{"formula": "CoNi2Cu intermetallic", "sg": "C2/m, monoclinic", "case": "biaxially strained by -1% in the (001) plane", "xc": "GGA-PBEsol", "net magnetic moment [μB per atom]": 0.68}
{"formula": "L10 NiFe", "sg": "P4/mmm", "case": "+1.5% uniaxial strain along [100]", "xc": "optB88-vdW", "net magnetic moment [μB per atom]": 1.62, "expt.": "unstrained Fe0.5Ni0.5 (alloy, Fm-3m): saturation moment per atom = 1.69 μB (experimental value quoted from Swartzendruber et al.)"}